Computed values

| compound | space group | measured | functional | formation energy [eV/atom] |
|---|---|---|---|---|
| orthorhombic NaTaO₃ | No. 62 | formation enthalpy -1378 kJ/mol, or -2.856 eV/atom (orthorhombic perovskite, powder, 298 K, oxide melt solution calorimetry with thermochemical cycle) | r2SCAN | -2.90 |
| CdI2-type CoI₂ | - | formation enthalpy -88.7 kJ/mol (298 K) | r2SCAN+rVV10 | -0.24 |
| Mn3O4 | I41/amd | formation enthalpy -1386.6 kJ/mol (298 K) | r2SCANh | -2.13 |
| orthorhombic MgBe₂Se₃ | No. 36 | - | r2SCAN+rVV10 | -1.08 |
| cubic TaRuSb | No. 216 | - | HSE06 | -0.61 |
| monoclinic NaMn₂Mo₂O₁₀H₃ | No. 12 | - | r2SCAN+U | -1.85 |
| monoclinic Ga₄V₂O₉ | No. 12 | - | r2SCAN+U | -2.29 |
| tetragonal SrY₂O₂ | No. 139 | - | r2SCAN+rVV10 | -2.54 |